Simulation summary

Mg2CdZn5O8 (space group R3m), neutral O vacancy (site 8 of 8), 48-atom cell by hybrid DFT (HSE06) -> calculated largest energy gap near the Fermi level 2.117 eV, calculated E_gap (HOMO-LUMO) 2.117 eV
ScZnCrO4 (space group Imma) by hybrid DFT (HSE06) -> calculated largest energy gap near the Fermi level 4.434 eV, calculated E_gap (HOMO-LUMO) 4.434 eV, largest on-site spin moment 2.604 Bohr magnetons
Cd3S2Te (space group Fdd2) by RS-DDH -> calculated largest energy gap near the Fermi level 1.781 eV, calculated E_gap (HOMO-LUMO) 1.781 eV
Ga2Al4P3As3 (space group Pmm2) by hybrid DFT (HSE06) -> calculated largest energy gap near the Fermi level 1.979 eV, calculated E_gap (HOMO-LUMO) 1.979 eV
Ge4SSe3 (space group Pc), neutral germanium vacancy (site 2 of 4), 32-atom cell by hybrid DFT (HSE06) -> calculated largest energy gap near the Fermi level 0.910 eV, calculated E_gap (HOMO-LUMO) 0.568 eV [observed: GeS0.25Se0.75 (alloy, Pnma): band gap 1.27 eV (nanostructure, diffuse reflectance)]
Mg2PbMnO6 (space group R3) by HISS -> calculated largest energy gap near the Fermi level 3.248 eV, calculated E_gap (HOMO-LUMO) 3.248 eV, largest on-site spin moment 2.836 Bohr magnetons
Sn5S6Se4, arsenic on the sulfur site (site 2 of 3) in a sheet, 1 in 12 by DFT (r2SCAN) -> calculated largest energy gap near the Fermi level 1.006 eV, calculated E_gap (HOMO-LUMO) 0.000 eV
haradaite (SrVSi2O7), sulfur on the oxygen site (site 4 of 4), 1 in 28 by hybrid DFT (HSE06) -> calculated largest energy gap near the Fermi level 4.220 eV, calculated E_gap (HOMO-LUMO) 4.220 eV, total spin moment per cell 4 Bohr magnetons, largest on-site spin moment 0.777 Bohr magnetons
YSc2In3Te6 (space group C2/m), I substituting for Te (site 1 of 2), 1 in 18 by hybrid DFT (HSE06) -> calculated largest energy gap near the Fermi level 0.326 eV, calculated E_gap (HOMO-LUMO) 0.000 eV
hexagonal YGaO3 (space group P63cm) by optPBE-vdW -> calculated largest energy gap near the Fermi level 2.921 eV, calculated E_gap (HOMO-LUMO) 2.921 eV
Cu2CdSnTe4 (space group I-42m) by hybrid DFT (HSE06) -> calculated largest energy gap near the Fermi level 0.807 eV, calculated E_gap (HOMO-LUMO) 0.807 eV
LiBa2CuP2 (space group P-6m2), cadmium on the lithium site, 1 in 4 by hybrid DFT (HSE06) -> calculated largest energy gap near the Fermi level 0.499 eV
cotunnite-type calcium difluoride, cerium on the calcium site, 1 in 8 by hybrid DFT (HSE06) -> calculated largest energy gap near the Fermi level 8.075 eV, calculated E_gap (HOMO-LUMO) 0.888 eV, total spin moment per cell 2 Bohr magnetons, largest on-site spin moment 1.452 Bohr magnetons [observed: undoped CaF2 (Fm-3m): band gap 12.0 eV (298 K)]
K2Li2SSe (space group P4mm), N substituting for S, 1 in 4 by rMS-RPBEl (remark: doubtful) -> calculated largest energy gap near the Fermi level 1.373 eV
CuPbF6 (space group P-1) by hybrid DFT (HSE06) -> calculated largest energy gap near the Fermi level 1.750 eV, calculated E_gap (HOMO-LUMO) 1.750 eV, largest on-site spin moment 0.868 Bohr magnetons
YSc3In2N6 (space group P-3m1) by MS1 -> calculated largest energy gap near the Fermi level 1.351 eV, calculated E_gap (HOMO-LUMO) 1.351 eV
CsMg2Zn2As3 (space group Pmmm) by hybrid DFT (HSE06) -> calculated largest energy gap near the Fermi level 1.445 eV, calculated E_gap (HOMO-LUMO) 1.445 eV
MgCdIn4O8 (space group C2/m), germanium on the indium site (6-fold site), 1 in 8 by hybrid DFT (HSE06) -> calculated largest energy gap near the Fermi level 1.513 eV, calculated E_gap (HOMO-LUMO) 0.000 eV
elpasolite K2LiAlH6 by DFT (r2SCAN) -> calculated largest energy gap near the Fermi level 3.156 eV, calculated E_gap (HOMO-LUMO) 3.156 eV
tetragonal yttrium orthoniobate, bismuth on the niobium site, 25% Bi by HSE12 (remark: doubtful: the cells may differ in a second way, such as a distortion that only some of them made, so their differences needn't come from the stated change) -> calculated largest energy gap near the Fermi level 4.269 eV, calculated E_gap (HOMO-LUMO) 4.269 eV [observed: undoped YNbO4 (C2/c): band gap 4.1 eV (powder, absorption edge and luminescence excitation)]
chalcopyrite copper aluminum selenide (space group I-42d), thallium on the aluminum site, 1 in 10 by hybrid DFT (HSE06) -> calculated largest energy gap near the Fermi level 1.629 eV, calculated E_gap (HOMO-LUMO) 1.629 eV [observed: undoped CuAlSe2 (I-42d): band gap 2.67 eV (direct)]
NaLiBa2H6 (space group P4/mmm), neutral barium antisite on the lithium site, 40-atom cell by DFT-PBEsol (remark: doubtful: the moment doesn't fit the electron count, so bands are partly filled on this k-mesh) -> calculated largest energy gap near the Fermi level 1.648 eV, calculated E_gap (HOMO-LUMO) 0.000 eV
InGaPSb (space group Cm), aluminum on the indium site (next to 1 P and 3 Sb), 1 in 9 by hybrid DFT (HSE06) -> calculated largest energy gap near the Fermi level 0.543 eV, calculated E_gap (HOMO-LUMO) 0.543 eV
PbFCl-type calcium hydride chloride, neutral hydrogen vacancy, 48-atom cell by DD-r2SCANH -> calculated largest energy gap near the Fermi level 3.305 eV, calculated E_gap (HOMO-LUMO) 2.921 eV, total spin moment per cell 1 Bohr magnetons, largest on-site spin moment 0.042 Bohr magnetons